First-principles data

[r2SCAN] enargite-type Cu3PS4: a-axis length = 7.217 angstrom, cell length b = 6.287 angstrom, unit-cell parameter c = 6.036 angstrom [lab value: a = 7.289, b = 6.334, c = 6.083 Å (single crystal, 296 K, single-crystal XRD, on the paper's own axes)]
[PBEsol] MgZr2N in R3m, #160: ΘD (elastic) = 402.6 K
[SevenNet-0 (machine-learned potential)] WAl5 in C2/c, #15, Ta incorporated on the W sublattice (TaW), 1 in 6: substitution energy E_sub = -0.24 eV
[r2SCAN] CaRhZn in C2/m, #12, neutral Ca vacancy (VCa), 36-atom cell, from the pure elements: defect formation enthalpy ΔHf = 1.32 eV
[MACE-MPA-0 (machine-learned potential)] Sc2Cd in Fmmm, #69: V/N = 23.4 A^3/atom
[BLYP] YZrPSe in R3m, #160, neutral Y vacancy (VY), 28-atom cell: mean density of states in a window of roughly ±0.4 eV centred on EF = 0.393 states/eV per atom
[r2SCAN] Ta4SiSe8 in F-43m, Bi substituting for Si, 1 in 4: mean density of states in a window of roughly ±0.4 eV centred on EF = 0.521 states/eV per atom
[HISS+SOC] MgCd2S2Te in P3m1, #156: electron band mass = 0.20 m₀
[BEEF-vdW] MgTi2C in R3m, #160, P incorporated on the C sublattice (PC), 1 in 7: mean density of states in a window of roughly ±0.4 eV centred on EF = 0.764 states/eV per atom
[PBEsol+D3(BJ)] In2GaAlAs4 in P3m1, #156, Cd incorporated on the In sublattice (CdIn) (site 1 of 2), 1 in 8 (remark: doubtful: it includes the strain energy of another functional's geometry): substitution energy E_sub = 0.69 eV
[HSE06] Cd2OSe in I-42d: calculated band-gap energy = 0.85 eV
[HSE12] AlB2-type ScB2: mean density of states in a window of roughly ±0.4 eV centred on EF = 0.205 states/eV per atom
[PBEsol] BaGdO2 in R-3m, #166: lowest zone-center optical phonon frequency (negative if imaginary) = 92.64 cm⁻¹
[r2SCAN] Fe2Co2Ni in R3m, (11-20) surface, 4.9 Å film: mean density of states in a window of roughly ±0.2 eV centred on EF = 0.761 states/eV per atom, spin polarisation in the vicinity of the Fermi level = -55.36 %, max. atomic spin moment ms = 3.242 μB
[N12-SX] Na2NbVS4 in P-6m2, #187, neutral S vacancy (Vac(S)) (6-fold site), 32-atom cell (remark: doubtful: a missing or small moment may come from starting with too little spin, or none): calculated largest spacing between adjacent energy levels near the Fermi level = 0.269 eV, calculated energy gap between occupied and unoccupied states = 0.269 eV
[r2SCAN] CaPdSeO6 (11-20) surface in P312, #149, 10.0 Å film: ionization energy = 6.51 eV
[PBEsol] Cu2HgGeS2Se2 (110) surface in Fmm2, #42, 8.4 Å film: surface energy σ = 0.58 J/m²
[PBEsol] Pt2AuTe3 in P-3m1, (0001) surface, 15.3 Å film: electron work function = 4.82 eV
[PET-OMat-S (machine-learned potential)] Hf2RhAu3 in P4mm, #99: V/N = 18.0 A^3/atom
[AM05] MgAuZn2 (100) surface in I-4m2, #119, 8.1 Å film (remark: doubtful): mean density of states in a window of roughly ±0.2 eV centred on EF = 0.333 states/eV per atom
[r2SCAN+D3(BJ)] ZrVI6 in P-31m, #162, neutral I vacancy (Vac(I)), 24-atom cell (remark: not the ground state): average outward displacement of the defect's nearest neighbors = 0.367 angstrom, maximum host-atom displacement = 0.509 angstrom
[PET-OMAD-S (machine-learned potential)] YSc2AlC in P4/mmm, neutral Y-on-Al antisite, 30-atom cell, from the pure elements: defect formation enthalpy ΔHf = 2.62 eV
[HSE06] SrCu2In5 in C2/m, #12: mean density of states in a window of roughly ±0.2 eV centred on EF = 0.260 states/eV per atom
[SCAN] GaSc2Al2N5 in C2/m, #12 (remark: doubtful: it includes the strain energy of another functional's geometry): ΔEf = -1.42 eV/atom